Simulation summary

compound	space group	system	method	result	expt.
FeGe2	I4/mcm	uniaxial [001] strain of +1.5%	PBEsol	calculated E_gap 0.0 eV	unstrained FeGe2 (I4/mcm): band gap = 0 eV (metallic, no gap)
CuCo6Ta	P4/mmm	uniaxial [001] strain of +2%	r²SCAN	density of electronic states g(E) within roughly 0.2 eV on either side of the Fermi level 0.674 states/eV per atom; electron spin polarization in an energy window around EF -83.06 %; largest local magnetic moment (spin contribution) 1.793 μ_B	-
Ru2NpGe2	I4/mmm	-	r²SCAN	density of electronic states g(E) within roughly 0.2 eV on either side of the Fermi level 0.994 states/eV per atom; electron spin polarization in an energy window around EF 60.12 %; largest local magnetic moment (spin contribution) 3.763 μ_B	-
SnCdCu2SeTe3	P1	-	PBEsol	E − E(Cm ordering) 2.028 meV atom⁻¹	-